Within hybrid DFT (HSE06), intermetallic Ta2NbV3 (R-3m) is found to have a formation energy of -0.1 eV per atom.
Within DFT (LDA), CdPbSSe (C2/m) (remark: without LO-TO splitting) is found to have a highest zone-center phonon frequency of 209 cm⁻¹.
Within DFT (r2SCAN), intermetallic MgScCuAg3 (R3m) is found to have a formation energy of -0.1 eV per atom.
Within r2SCAN+SOC, Cu2SnTe3 (Imm2) (+2% biaxial strain in the (010) plane) is found to have a density of states within about 0.2 eV of the Fermi level of 0.111 states/eV per atom, an energy relative to the unstrained cell of 6.630 meV/atom and a mean in-plane stress, positive in tension of 1.813 GPa.
Within PET-MAD-S 1.6 (machine-learned potential), the beryllium zinc selenide BeZn5Se6 (P3m1) is found to have a lowest optical phonon at the zone centre (negative if imaginary) of 34.90 cm⁻¹, a mean lattice thermal conductivity at 300 K of 14.12 W/(m K), a lattice thermal conductivity across the c axis at 300 K of 15.19 W/(m K), a lattice thermal conductivity along the c axis at 300 K of 11.99 W/(m K) and a mean lattice thermal conductivity at 300 K with a single isotope of each element of 14.89 W/(m K).
Within rVV10, ZrVCN (R3m) is found to have a volume of 11 Å³ per atom.
intermetallic Ir2Cu2Pt (C2/m) was studied in hybrid DFT (HSE06), where its formation energy equals 0.0 eV per atom.
BaTi2O5 (Pmmn) was studied in WC, where its formation energy equals -3.4 eV per atom.
Within DFT (PBEsol), the barium zinc germanide BaZnGe (P6_3/mmc) (under biaxial strain of +2.4% in the (0001) plane, other dimensions fixed) (remark: without LO-TO splitting) is found to have a highest zone-center phonon frequency of 174 cm⁻¹.
Within rigid-ion Morse (force field), n = 3 Ruddlesden–Popper Ti3Sr4O10 (under biaxial strain of +0.8% in the (110) plane) is found to have a volume of 13 Å³ per atom.
Within DFT (r2SCAN), delafossite CuScO2 (R-3m) (-1.6% strain applied along the [1-100] axis) is found to have a lattice constant c of 17.09 Å, a density of 4.630 g/cm³, a mean distance to the nearest neighbour of 1.892 Å, a shortest distance from O to its first shell of neighbours of 1.823 Å, a longest distance from O to its first shell of neighbours of 1.823 Å and a mean transverse strain of 0.357 %. Experimentally, unstrained CuScO2 (3-layer polytype, R-3m) has a = 3.22, c = 17.1 Å (powder).
Within HISS, SnSi4C5 (R3m) is found to have a computed smallest direct gap of 3.528 eV.